First-principles data

With CAM-B3LYP, we obtain for wurtzite-stannite Cu₂CdSiS₄ (r²SCAN-relaxed geometry) a calculated bandgap energy of 5.1 eV. When Cu2CdSiS4 (Pmn21) is measured, the band gap is 2.45 eV (wurtz-stannite, 300 K, indirect).
Calculations on ottemannite Sn₂S₃ with DFT-PBE yield a cell volume per atom of 26 Å³/atom. Experimentally, it has a volume of 23.34 Å³/atom (diffraction).
Calculations on strontianite (SrCO₃) (space group Pnma) with revTPSS yield a formation enthalpy of -2.3 eV/atom. Experiment gives it a formation enthalpy of -1220.1 kJ/mol (298 K).
Calculations on skutterudite CoAs3 (space group Im-3) with RPBE yield a C33 of 228 GPa, a C44 of 74.1 GPa and a C66 of 74.1 GPa.